Calculated properties

formula  symmetry  case  functional  remark  V/N [Å³ per atom]  experiment
AlAsIn2P2  P3m1, No. 156  -  GGA-PBEsol  -  24.5  -
ordered Sn0.25Si0.25Ge0.5  R3m, No. 160  -  GGA-PBE  -  25.8  -
Sb2Te3  R-3m, No. 166  -  revPBE+D3  -  33.7  volume 31.24 Å³/atom (diffraction)
WMoS4  P-6m2  -1.5% biaxial strain in the (0001) plane  PBE+D3(BJ)  -  16.9  -
ordered Hg0.5Cd0.5S0.75Se0.25  P3m1, No. 156  -  PET-OMat-S (machine-learned potential)  -  27.5  -
Cd3Al2SiO8  Cm  -  LDA  -  11.0  -
In3Ag5O4  Cmmm  -  MACE-MPA-0 (machine-learned potential)  doubtful: it relaxed to a cell whose proportions differ from the given one's by over 8%  17.5  -
AuAg2Sn  Fm-3m  -  PET-MAD-S 1.6 (machine-learned potential)  -  19.2  -
Se3W  P-421m, No. 113  -  PBE+D3(BJ)  -  33.5  -
tetragonal BaO3Ti  -  +2% biaxial strain parallel to (110)  rigid-ion Morse (force field)  doubtful  13.2  unstrained BaO3Ti (P4mm): volume 12.81 Å³/atom (298 K, diffraction)
In4Se3S  Pm-3m  +3% uniaxial strain along [111]  LDA  -  23.5  -
BrCsGeI2  Pmmm, No. 47  -  PET-MAD-S 1.6 (machine-learned potential)  -  39.3  -